DFT results

Within r²SCAN0, KLi2As (potassium lithium arsenide) (space group R-3m) (using the KLi2P cell parameters) is found to have a calculated Eg of 1.93 eV. Within DFT (PBEsol), RuIrPbO6 (ruthenium iridium lead oxide) (space group P312) (under 8 GPa) is found to have an electronic DOS in a window of about ±0.2 eV centered on the Fermi energy of 0.549 states/eV per atom, a spin polarization P close to the Fermi level of 36.22 % and a maximum site-projected spin moment of 0.574 μ_B. Nb2Se5 (niobium selenide) (space group C2/m) was studied in DFT (PBEsol), where its mean nearest-neighbour distance equals 2.387 Å, its unit-cell parameter a equals 15.04 Å, its β angle of the conventional unit cell equals 90.26 deg and its average Se-site bond length (first coordination sphere) equals 2.502 Å. When RbYS2 (R-3m) is measured, the volume is 26.95 Å³/atom (302 K, diffraction). RbYS2 (rubidium yttrium sulfide) (space group P6_3/mmc) was studied in SOGGA, where its average volume per atom equals 26.1 Å3/atom. intermetallic BaEu4La (space group P4/mmm) was studied in SevenNet-l3i5 (machine-learned potential), where its lowest optical-branch frequency at the BZ center (negative for an imaginary mode) equals 22.93 cm^-1. Within hybrid DFT (HSE06), CdMg2OTe2 (space group C222) (remark: without LO-TO splitting) is found to have a top zone-centre optical mode of 348 cm^-1. Within optPBE-vdW, ordered Ga0.75Al0.25As0.5Sb0.5 (space group Pmm2) is found to have a lowest optical-branch frequency at the BZ center (negative for an imaginary mode) of 47.70 cm^-1. Within DFT (PBEsol), intermetallic RuPdAlGa (space group Pmmm) (using the RuPdZnGa cell parameters) is found to have an electronic DOS in a window of about ±0.2 eV centered on the Fermi energy of 0.296 states/eV per atom, a mean Fermi speed of 5.494 10⁵ m/s, a Drude ħω_p (rms average over x, y and z) of 4.855 eV and a product of resistivity and electron mean free path, averaged over directions of 16.38 10⁻¹⁶ Ω m². Within DFT (PBEsol), intermetallic MgSc2Au (space group Fm-3m) is found to have a bulk modulus B0 of 83 GPa. Within DFT (LDA), NiMgGe (space group P4/nmm) is found to have an electronic DOS in a window of about ±0.2 eV centered on the Fermi energy of 0.571 states/eV per atom. NbAs2 (space group C2/m) (+1% biaxial strain in the (001) plane) was studied in DFT (r2SCAN), where its energy relative to the unstrained structure equals 3.236 meV/atom and its average of the two in-plane principal stresses (tension taken as positive) equals 2.805 GPa. Mg4Hg2Se2TeS3 (space group C2) was studied in DFT (r2SCAN), where its average electron effective mass equals 0.19 m₀. intermetallic MoIr2Al (space group P4/mmm) was studied in SCAN+rVV10, where its average volume per atom equals 13.7 Å3/atom. Within hybrid DFT (HSE06), Zn2Sn2AsBi3 (space group C2) is found to have a formation energy from the elements of -0.03 eV atom⁻¹. NiAl2 (space group P21/m) was studied in DFT (r2SCAN), where its electronic DOS in a window of about ±0.2 eV centered on the Fermi energy equals 0.430 states/eV per atom, its Drude ħω_p (rms average over x, y and z) equals 4.559 eV and its product of resistivity and electron mean free path, averaged over directions equals 12.65 10⁻¹⁶ Ω m². Within DFT (LDA), SrAg2S2 (strontium silver sulfide) (space group P-3m1) is found to have an average electron effective mass of 0.12 m₀. Within LAK, Ba2PbSe6Si (space group C2) is found to have an average volume per atom of 33.0 Å3/atom. Within DFT (r2SCAN), intermetallic Ti6CdCu2 (space group Fmmm) is found to have a Cu–neighbour distance averaged over the 12 closest atoms of 2.831 Å. ordered Cd0.25Hg0.25Zn0.5S (space group Cm) (under 4 GPa) was studied in DFT (LDA), where its calculated minimum direct band gap equals 0.948 eV. Within hybrid DFT (HSE06), L10 MnPd (biaxially strained by +0.5% in the (001) plane) is found to have a net magnetic moment μ of 0.00 μB per atom. Within DFT (PBEsol), ordered Hg0.25Zn0.75S0.25Se0.75 (space group P3m1) is found to have an average volume per atom of 23.0 Å3/atom. Within DFT (r2SCAN), V2AuC (space group R3m) is found to have a phonon contribution to the basal-plane electrical resistivity at room temperature of 25.45 μΩ·cm, a phonon contribution to the c-axis resistivity at room temperature of 31.95 μΩ·cm, an electron-phonon mass enhancement parameter λ of 0.385 and an electron mean free path at room temperature of 4.974 nm. Within DFT (r2SCAN), HgNaS4Sb (space group I-4) is found to have a mh* (harmonic average over directions) of 1.810 m₀. intermetallic AuAg3 (space group I4/mmm) was studied in r²SCAN+D3(BJ)-ATM, where its average volume per atom equals 17.1 Å3/atom.